According to PBE, MnCl2 (R-3m) has an E_form of -1.11 eV per atom. In experiments on MnCl2 (R-3m), the formation enthalpy is -482 kJ/mol, or -1.67 eV/atom (298 K).
According to HSE06, CsCu5Se3 (Pmma) has a net magnetic moment μ of 0.00 μB/atom.
According to r2SCAN with independent particles and HSE06's gap, SrPb2TeO6 (R-3) (gap: HSE06, wavelength: 589, thickness: 500) has an ε_∞ (IPA) of 4.53.
According to r2SCAN+rVV10, Zr5SnSb3 (Cmcm) has an E_form of -0.79 eV per atom.
At the r2SCAN+rVV10 level, K3AgBr4 (Pm-3m) shows a mass density of 3.58 g/cm³, an energy above the lowest-energy combination of other phases of 68 meV/atom and a cohesive energy per atom of 3.01 eV per atom.
At the r2SCAN level, CaCuZn2Al4 (P4/mmm) shows a calculated band gap E_g of 0.00 eV.
At the HSE06 level, BiIrF6 (R-3) shows a calculated band gap E_g of 3.50 eV.
At the r2SCAN+D4 level, As2Te6Cl4 (C2) shows a mass density of 4.16 g/cm³ and an energy above the lowest-energy combination of other phases of 54 meV/atom.
According to r2SCAN, CsNa2Mn3As3 (P4/nmm) has a calculated E_g^dir of 1.07 eV.
According to PBE, LuScIr2 (Fm-3m) has a mass density of 14.00 g/cm³, a cohesive energy per atom of 6.67 eV per atom and a total density of states (TDOS) at E_F of 0.31 per eV per atom.
According to an optimally tuned hybrid with spin-orbit coupling, double perovskite Ba2ZnWO6 has a calculated band gap E_g of 4.90 eV.
At the PBE level, hexagonal antiperovskite NaBa3N shows an E_form of -0.30 eV per atom.
According to PBEsol, Na2C2O5 (P21) has a mass density of 2.35 g/cm³.
According to r2SCAN, La2MgZrO6 (Fm-3m) has a mass density of 6.24 g/cm³, an energy above the lowest-energy combination of other phases of 168 meV/atom and a cohesive energy per atom of 6.67 eV per atom.
At the PBE level, Cu2MgSiS4 (Pmn21) shows a mean atomic volume of 19.1 Å^3/atom. Experimentally, it has a volume of 18.83 Å³/atom (293 K, diffraction).
According to r2SCAN, Ni8H (P-3m1) has a calculated band gap E_g of 0.00 eV.
According to r2SCAN, HfZr2B6 (P6/mmm) has a mean atomic volume of 10.2 Å^3/atom.
At the r2SCANh level, ZnIn2Te4 (I-4) shows a net magnetic moment μ of 0.00 μB/atom.
According to r2SCAN+rVV10, dehydroxylated pyrophyllite (Al2Si4O11) has a mean atomic volume of 12.8 Å^3/atom. Measurements on Al2Si4O11 (P-1) find a volume of 13.06 Å³/atom (diffraction).
At the PBE level, NiB2O4 (C2/c) shows a mass density of 4.36 g/cm³, an energy above the lowest-energy combination of other phases of 77 meV/atom and a cohesive energy per atom of 6.10 eV per atom.
According to r2SCAN, Al3V(OH)12 (P1) (remark: the magnetic order is undecided) has a net magnetic moment μ of 0.07 μB/atom.
According to HSE06, CsKTa2O6 (C2/m) has a calculated band gap E_g of 5.20 eV.
According to r2SCAN+rVV10, 1T-VSe2 (P-3m1) has an E_form of -0.85 eV per atom.
At the HSE06 level, CdF2 (P-62m) shows an E_form of -2.25 eV per atom. Experiment gives CdF2 (Fm-3m) a formation enthalpy of -700 kJ/mol (298 K, thermochemical tables).
At the r2SCAN level, Th2Ti2Fe15 (R-3m) shows a mean atomic volume of 14.5 Å^3/atom.
At the r2SCAN+rVV10 level, Gd2O2IBr (P4mm) shows an E_form of -3.10 eV per atom.
According to r2SCAN, Zr3Ti2Cu3 (P63/mcm) has an E_form of -0.10 eV per atom.
According to r2SCAN, ZrTaB4 (P6/mmm) has a bulk elastic modulus of 278 GPa.
According to r2SCAN, CsTaVO5 (C2/m) has a bulk elastic modulus of 68 GPa.
At the HSE06 level, NaAgHfF6 (P-6) shows a calculated E_g^dir of 5.78 eV.
At the PBE level, AgBaNdTe3 (Cmcm) shows a mass density of 6.26 g/cm³ and an energy above the lowest-energy combination of other phases of -44 meV/atom.
According to r2SCAN, Rh2MoO6 (P42/mnm) has an oxygen p-band centre (occupied states only) of -4.83 eV.